Simulation summary

PET-MAD-S 1.6 (machine-learned potential) gives orthorhombic Cu₂GeHgS₂Te₂ in No. 42 a min. optical phonon freq. at Γ (imag. as negative) of 26.98 cm^-1.
DFT-PBEsol predicts that InAl2As3 in Imm2 (at 2 GPa) has a min. optical phonon freq. at Γ (imag. as negative) of 62.23 cm^-1, a mean κ_lat (T = 300 K) of 19.43 W/(m·K) and an orientation-averaged phonon thermal conductivity at 300 K for isotopically pure material of 19.46 W/(m·K).
DFT-PBEsol predicts that tetragonal silver gallium disulfide (-1.5% [001] uniaxial strain) has a min. optical phonon freq. at Γ (imag. as negative) of 33.23 cm^-1.
r²SCAN+D3(BJ) gives HfSe2 in R-3m a min. optical phonon freq. at Γ (imag. as negative) of 104.7 cm^-1.
PET-MAD-S 1.6 (machine-learned potential) predicts that tetragonal CaCdK₂Sb₂ in No. 115 (-1.2% [100] uniaxial strain) has a min. optical phonon freq. at Γ (imag. as negative) of 69.97 cm^-1.
DFT (r2SCAN) predicts that monoclinic Ba₄OS₃ in No. 12 (cell parameters taken from Ra₄S₃O) has a min. optical phonon freq. at Γ (imag. as negative) of -113.8 cm^-1, an ε_∞ (isotropic average) of 4.345 and a long-wavelength refractive index n_∞ averaged over polarisation directions of 2.084.
DFT-PBEsol gives tetragonal Fe₂LaSi₂ in No. 139 a min. optical phonon freq. at Γ (imag. as negative) of 145.6 cm^-1.
DFT-PBEsol predicts that SrPbSe2 in P4/mmm has a min. optical phonon freq. at Γ (imag. as negative) of 38.85 cm^-1.
DFT-PBEsol predicts that CuBiS2 in Pnma (-2.4% uniaxial strain along [001]) has a min. optical phonon freq. at Γ (imag. as negative) of 25.53 cm^-1, a mean κ_lat (T = 300 K) of 2.639 W/(m·K) and an orientation-averaged phonon thermal conductivity at 300 K for isotopically pure material of 2.643 W/(m·K). Experiment gives unstrained CuBiS2 (Pnma) a thermal conductivity of 0.5 W/(m K) (300 K).
PET-MAD-S 1.6 (machine-learned potential) predicts that rhombohedral Hg₃MgSeTe₃ in No. 160 has a min. optical phonon freq. at Γ (imag. as negative) of 15.92 cm^-1.
DFT (r2SCAN) predicts that V2W in I4/mmm has a min. optical phonon freq. at Γ (imag. as negative) of 207.4 cm^-1.
PET-OMat-S (machine-learned potential) predicts that rhombohedral PdPt₂Sb₂ in No. 166 (-1% [11̄00] uniaxial strain) has a min. optical phonon freq. at Γ (imag. as negative) of 59.18 cm^-1.